Calculated properties

BaVO3Cl (Pnma) | G0W0 with spin-orbit coupling | calculated band gap 4.67 eV
BC8 Sn | r2SCAN+rVV10 | density 6.23 g/cm³ | cohesive energy 3.39 eV/atom | states at Fermi level 0.193 per eV per atom; vs measured: Sn (tetragonal, I41/amd): cohesive energy = 3.14 eV per atom; Sn (white, tetragonal, I41/amd): density = 7.287 g/cm³
Y2MgHfS6 (P2_1/c) | DFT (r2SCAN) | formation energy -2.07 eV per atom
(001)-oriented Mn(H2PO4)2 surface (C2/c) | r2SCAN+U+rVV10 (remark: perhaps lowered by a distortion) | surface energy 0.21 J/m²
V2W2O11 (C2/m), (001) surface | r2SCAN+U+rVV10 | surface energy 0.41 J/m²
Mg2GaSbN4 (Pc) | hybrid DFT (HSE06) | calculated least direct gap 2.92 eV | calculated band gap with spin-orbit coupling 2.93 eV
BaCa3Mg8N8 (P-3m1) | DFT (r2SCAN) | magnetic moment 0.00 μB per atom
NaCu6Rh9O18 (P31m) | DFT (r2SCAN) | density 6.47 g/cm³ | energy above competing phases 31 meV/atom | cohesive energy 4.53 eV/atom | states at Fermi level 0.31 per eV per atom
In2Nb4N3 (P-6m2) | DFT (r2SCAN) | magnetic moment 0.00 μB per atom
(101)-oriented marcasite-type RuSb2 surface | RPBE | adsorption energy of H by RPBE -0.18 eV
Mg7GeSe2S6 (Fm-3m) | r2SCAN+rVV10 | bulk modulus 76 GPa
SrCa2(OH)F5 (P3m1) | DFT (r2SCAN) | formation energy -3.63 eV per atom
MgPd8Sb2 (Immm) | DFT (r2SCAN) | calculated band gap 0.00 eV
Bi2OS2 (P4/nmm) | HSE06+D3 | calculated least direct gap 1.21 eV | calculated band gap with spin-orbit coupling 0.59 eV | density 7.94 g/cm³ | energy above competing phases 2 meV/atom; vs measured: optical gap = 0.99 eV (from a Tauc plot that assumes a direct transition, at an unstated temperature, by diffuse reflectance, on a powder), band gap = 0.99 eV (tetragonal layered, CeOBiS2 type, powder, diffuse reflectance)
(110)-oriented MgSnP2 surface (Pna2_1) | DFT (r2SCAN) (remark: may be polar) | surface energy 0.78 J/m²
Ga3SiCN3 (Pm) | hybrid DFT (HSE06) | calculated least direct gap 3.85 eV | calculated band gap with spin-orbit coupling 3.84 eV
CaCuAu (Pnma) | DFT (r2SCAN) | formation energy -0.52 eV per atom
SiSe (Cmcm) | HSE06+D3 | calculated band gap 0.43 eV
(221)-oriented ScWRu2 surface (Fm-3m) | DFT (r2SCAN) | surface energy 2.15 J/m²
InAl3Sb4 (Pmn2_1) | HSE06+D3 | calculated least direct gap 1.51 eV | calculated band gap with spin-orbit coupling 1.19 eV | density 4.84 g/cm³ | energy above competing phases 9 meV/atom
Sr3PbAl2Sb2O12 (Pn-3m) | DFT (r2SCAN) | calculated band gap 3.10 eV
Ga4Si7P12Te4 (P-43n) | r2SCAN+rVV10 | calculated least direct gap 0.26 eV
Ga8AsBr8Cl7 (C2) | rev-vdW-DF2 | volume 29.7 Å³ per atom
MgTe (P42/mnm) | the study of doping limits (r2SCAN, against HSE06's band edges) | p-type doping limit above the valence-band top 0.31 eV | n-type doping limit below the conduction-band bottom 0.00 eV | higher doping limit 0.31 eV